| formula | symmetry | case | functional | remark | result | measured |
|---|---|---|---|---|---|---|
| mixed-valence perovskite AuCsCl₃ | - | +2.4% uniaxial strain along [001] | DFT-PBEsol | doubtful | ε_s 18 | - |
| C₃Si₅ | Pm | - | DFT-r2SCAN | doubtful: it includes the strain energy of another functional's geometry | E_form 0.2 eV per atom | - |
| MgNaBO₃ | C2/c | - | HSE06+D3(BJ)-ATM | - | computed direct gap E_g,dir 5.663 eV | - |
| MnIn2O4 | Fd-3m | -0.75% biaxial strain in the (001) plane | DFT-PBE | - | ρ 6.138 g/cm3; mean nearest-neighbour distance 2.122 Å; min. In–1NN distance 2.206 Å; d_max from In to its first coordination shell 2.220 Å; strain perpendicular to the (001) plane 0.858 % | - |
| ZrHf₃S₈ | C2/m | +1% uniaxial strain along [001] | PBE+D3(BJ) | - | d_max from Hf to its first coordination shell 2.546 Å; strain averaged over the two transverse directions -0.171 % | - |
| InY₃N₄ | C2/m | - | SevenNet-l3i5 (machine-learned potential) | - | average volume per atom 14 Å³/atom | - |
| WTiO₅ | I4mm | - | r2SCAN+rVV10 | doubtful | directional harmonic mean hole mass ⟨1/m_h*⟩⁻¹ 1.439 m0 | - |
| GdNi | Cmcm | -3.6% uniaxial strain along [001] | DFT-PBE | - | average volume per atom 21 Å³/atom | unstrained GdNi (Cmcm): volume = 20.66 Å³/atom (diffraction) |
| SnZrS₂Se₂ | - | 2D sheet, -1.2% biaxial strain in its plane | DFT-PBE | - | mean nearest-neighbour distance 2.628 Å; z_max − z_min of the atomic positions 3.334 Å; min. Zr–1NN distance 2.595 Å; d_max from Zr to its first coordination shell 2.696 Å | - |
| CuKO | C2/c | at 2.5 GPa | DFT-HSE06 | - | computed direct gap E_g,dir 3.109 eV | - |
| ScInN₂ | Pna2₁ | - | DFT-PBEsol | - | average volume per atom 15 Å³/atom | - |
| LaAlSc2O6 | P-3m1 | - | DFT-PBEsol | - | computed energy band gap 3.0 eV | - |
| Al₂Ga | I4/mmm | at 2.5 GPa | MS2 | - | average volume per atom 16 Å³/atom | - |
| ZnMgCl₄ | P2/m | - | PBE+D3(BJ) | - | ρ 2.961 g/cm3; mean nearest-neighbour distance 2.478 Å; cell length a 6.197 Å; b-axis length 3.584 Å; lattice parameter c 6.199 Å; angle between the a and c axes of the conventional cell 109.4 ° | - |
| RbMnB3F12 | Cm | - | PBE+U | - | average volume per atom 16 Å³/atom | - |
| CrLaKO₃ | C2 | +2.4% biaxial strain in the (001) plane, other dimensions held | DFT-HSE06 | - | maximum local spin moment 2.798 μ_B | - |
| AlB₃N₄ | Imm2 | at 3 GPa | r2SCAN+D3(BJ) | - | average volume per atom 9 Å³/atom | - |
| SiGe | P3m1 | +2% uniaxial strain along [0001], other dimensions held | PET-OMAD-S (machine-learned potential) | - | lowest optical phonon frequency at Γ (imaginary shown as negative) 60.89 cm⁻¹ | - |
| diantimony tritelluride | - | 2D sheet, +0.5% biaxial strain in its plane | DFT (LDA) | - | lowest optical phonon frequency at Γ (imaginary shown as negative) 48.84 cm⁻¹ | - |
| tungsten(IV) telluride | - | 2D sheet, -0.8% biaxial strain in its plane | Stillinger-Weber (force field) | - | strain energy 1.548 meV atom⁻¹; average in-plane stress (tensile positive) -0.854 N/m | - |
| Sc₂F₃Br₃ | R3 | - | vdW-DF-cx | - | lowest optical phonon frequency at Γ (imaginary shown as negative) 62.05 cm⁻¹ | - |
| Al₂CuRh | P4mm | -1% biaxial strain in the (001) plane | DFT-PBE | doubtful | strain perpendicular to the (001) plane 0.834 % | - |
| W4S3Se5 | Cm | -0.75% biaxial strain in the (100) plane | GFN1-xTB (tight binding) | - | directional harmonic mean hole mass ⟨1/m_h*⟩⁻¹ 0.767 m0; strain energy 1.375 meV atom⁻¹; mean in-plane stress (negative in compression) -1.657 GPa | - |
| Li2GeO3 | Cmc21 | - | DFT-PBE | - | computed energy band gap 3.3 eV | optical gap = 6.0 eV |